Benchmark for GdAu2Si2 (I4/mmm)

Lattice constant c. Calculations give 10.14 Å with GGA-PBEsol. Measurements give 10.159 Å (ThCr2Si2 type, X-ray powder diffraction) and 10.165 Å (diffraction).

Volume. Calculations give 18.15 Å³/atom with GGA-PBEsol, 18.91 Å³/atom with GGA-PBE, 18.97 Å³/atom with PET-OMat-S (machine-learned potential) and 18.54 Å³/atom with r²SCAN. In the lab it is 18.30 Å³/atom (diffraction).

Lattice constant a. Calculations give 4.229 Å with GGA-PBEsol. Experiment gives 4.244 Å (ThCr2Si2 type, X-ray powder diffraction).